Computed values

We ran DFT (PBE) on FeCo₂B (space group Pmc2₁, #26) and found that its E_form is -0.20 eV/atom.
We ran hybrid DFT (HSE06) on Sc₃RhO₆ (space group R3, #146) and found that its computed Eg is 3.86 eV.
When Ga₂CrReO₈ (space group Cmmm, #65) is calculated with DFT (r2SCAN), the E_form is -1.94 eV/atom.
When double perovskite Ca₂NiReO₆ is calculated with DFT (r2SCAN), the total magnetic moment per atom is 0.10 Bohr magnetons per atom.
We ran DFT (r2SCAN) on Cu₂(PO₄)Cl (space group P2₁/c, #14) and found that its average volume per atom is 13.5 Å³/atom.
We ran r2SCAN+rVV10 on HgPt₂Se₃ (space group R3̄m, #166) and found that its total magnetic moment per atom is 0.00 Bohr magnetons per atom.
We ran DFT (r2SCAN) on Sr₂MnAlO₅ (space group Pmc2₁, #26) and found that its E_form is -2.94 eV/atom.
When CsTiCl₄ (space group P4/mmm, #123) is calculated with r2SCAN linear response, mean field, the molecular-field Néel point from a linear-response calculation is 131 K.
When CsAlF₄ (space group I4₁/a, #88) is calculated with DFT (r2SCAN), the r2SCAN high-frequency relative permittivity is 1.88.
We ran hybrid DFT (HSE06) on KLiSO₄ (space group I4̄, #82) and found that its E_form is -1.97 eV/atom.
We ran DFT (r2SCAN) on Li4GeO4 (space group P-421c) and found that its average volume per atom is 9.2 Å³/atom. In the lab, Li4GeO4 (Cmcm) shows a volume of 9.60 Å³/atom (diffraction).
We ran HSEsol on SrZnF₄ (space group I4₁/a, #88) and found that its computed Eg is 7.54 eV.
When TaBeB (space group Pnma, #62) is calculated with DFT (PBE), the computed Eg is 0.00 eV.
We ran DFT (PBE) on TaWB₂ (space group Pnma, #62) and found that its total magnetic moment per atom is 0.00 Bohr magnetons per atom.
When Eu₂IF₃ (space group P4/nmm, #129) is calculated with r2SCAN+rVV10 (remark: the magnetic order is undecided), the largest atomic magnetic moment is 6.77 μ_B, the saturation magnetization is 1.30 T and the FM stabilisation energy against the most favourable competing order is 0.0 meV per magnetic atom.
We ran DFT (r2SCAN) on Ca₂Ni₇ (space group R3̄m, #166) and found that its total magnetic moment per atom is 0.33 Bohr magnetons per atom.